First-principles data

MgTe (magnesium telluride) (R3m) | LDA | theoretical Eg: 2.2 eV [experiment: MgTe (phase not stated): band gap = 3.49 eV]
Li2BaSnSTeSe2 (Cm) | AM05 | mh* (harmonic average over directions): 0.736 m_e
Co-Fe compound CoFe (P3̄m1) | PBEsol+SOC | density of states within about 0.4 eV of the Fermi energy: 0.824 states/eV per atom | largest atomic spin magnetic moment: 2.652 μB | largest orbital moment magnitude on any atom: 0.073 μB [experiment: CoFe (Pm-3m): ordered moment = 2.9 μB (for Fe, ordered alloy, neutron diffraction and magnetometer)]
HgAg₂SiSeTe₃ (Cm) | LDA | formation energy per atom: 0.0 eV/atom
Mo2IrAg2Pt3 (Pmm2) | r²SCAN | longest Pt bond length in the first coordination shell: 2.858 Å
Ti-Ni compound TiNi₅ (Cmmm), +0.75% biaxial strain in the (001) plane | SevenNet-l3i5 (machine-learned potential) | ΔE vs. the undeformed cell: 0.713 meV per atom | average in-plane normal stress (+ tensile, − compressive): 1.312 GPa
L21 SnCuNi₂, -2% biaxial strain in the (111) plane | SG4 | average volume per atom: 13 Å³ per atom [experiment: unstrained SnCuNi2 (Fm-3m): volume = 13.05 Å³/atom (diffraction)]
NaCl-type YSe, +0.8% uniaxial strain along [001] | SevenNet-l3i5 (machine-learned potential) | average volume per atom: 24 Å³ per atom [experiment: unstrained YSe (Fm-3m): volume = 23.19 Å³/atom (diffraction)]